1. RbKTiCl6 [F-43m], Sb dopant on a Ti site, sublattice concentration 1/4: PBE net μ_spin per cell 0.992 μ_B, highest spin moment of any atom 0.211 μ_B
2. HfZr3O8 [Amm2], neutral Li interstitial, 24-atom cell, from the pure elements: PBE (remark: doubtful: it includes the strain energy of another functional's geometry) formation enthalpy 1.98 eV
3. (010)-oriented Cs2O6BrCl surface [Cm], 6.4 Å thick film: HSE06@PBE calculated band gap E_g 5.94 eV
4. BaSrSnTiO6 [F-43m]: mBJ (remark: doubtful) direction-averaged hole mass m_h (harmonic mean) 1.378 m0
5. Mo3Se2S4, atomically thin sheet: vdW-DF2 ionization potential (IP) 5.94 eV
6. Pd [Fm-3m]: r2SCAN (remark: doubtful: the average over energy may be far from the value at the Fermi level itself, and can even change the other way) mean density of states in a window of roughly ±0.2 eV centred on E_F 2.002 states/eV per atom
7. HfTaSe4 [P-3m1], As dopant on a Se site (next to 3 Hf), sublattice concentration 1/16: LDA (remark: doubtful: it includes the strain energy of another functional's geometry) substitution energy 1.66 eV
8. In3GaSe3S [Pm], atomically thin sheet, 3 ML: PBE+D3(BJ) (remark: doubtful) ionization potential (IP) 5.22 eV
9. TiCr3Al2C2 [P3m1]: PBEsol cell length a 2.865 angstrom, unit-cell parameter c 12.82 angstrom
10. GeSi2N4 [P21/m], C dopant on a N site (site 3 of 4), sublattice concentration 1/16: WC calculated max. energy gap near E_F 2.675 eV, calculated energy separation between the highest filled and lowest empty states 0.399 eV
11. (010)-oriented Li2PdO2 surface [Immm], 7.6 Å thick film: PBE γ_surf 0.61 J/m2
12. InGaSe2 [Pm], sheet, 2 layers: HSE06@PBE ionization potential (IP) 5.96 eV
13. MoVS2Se2 [P3m1], As dopant on a Se site (next to 3 Mo), sublattice concentration 1/8: PBE+D3(BJ) cell length a 3.220 angstrom, unit-cell parameter c 11.97 angstrom, average nearest-neighbor distance at the 3-coordinate dopant site 2.556 angstrom, volumetric strain based on volume per atom -1.003 %
14. Sb2TeSe [P3m1], neutral Sb vacancy (site 1 of 6), 36-atom cell: PBE+D3(BJ) average displacement of first-nearest-neighbor atoms away from the defect site 0.072 angstrom, greatest distance moved by any host atom 0.182 angstrom
15. MnHfO3 [R3c], neutral interstitial Cu, 40-atom supercell: HSE03 calculated energy separation between the highest filled and lowest empty states 1.145 eV, net μ_spin per cell 1 μ_B, highest spin moment of any atom 4.013 μ_B
16. diaspore (HAlO2) [Pnma], (010) surface, 4.3 Å film: PBE0@PBE E_vac − E_CBM 3.84 eV
17. Li5Sn2 [R-3m]: PET-OMAD-S (machine-learned potential) cell volume per atom 17.5 Å3/atom; vs expt.: volume = 18.37 Å³/atom (diffraction)
18. Bi2Sb2SeS3Te2, neutral Te-site vacancy (next to 2 Bi and 4 Sb) in a sheet, 20-atom supercell: WC (remark: doubtful) work function φ 4.92 eV
19. (0001)-oriented α-quartz GeO2 surface, 5.7 Å thick film: HSE06@PBE calculated band gap E_g 3.85 eV; vs expt.: bulk GeO2 (hexagonal, quartz type, P3121): band gap = 6.6 eV
20. Li2ZrTeO6 [R3], neutral Zr-site vacancy, 40-atom supercell: mBJ net μ_spin per cell 4 μ_B, highest spin moment of any atom 0.747 μ_B
21. (100)-oriented PdNiGe2 surface [Pmn21], 3.5 Å thick film: PBEsol mean density of states in a window of roughly ±0.2 eV centred on E_F 0.576 states/eV per atom
22. TiSi3C4 [P3m1]: PBEsol formation energy from the elements -0.17 eV atom⁻¹
23. (100)-oriented Ga3PAs2 surface [Imm2], 3.9 Å thick film: PBE calculated minimum direct energy gap 1.872 eV
24. (001)-oriented MgPb surface [C2/m], 16.1 Å thick film: PBE mean density of states in a window of roughly ±0.2 eV centred on E_F 0.396 states/eV per atom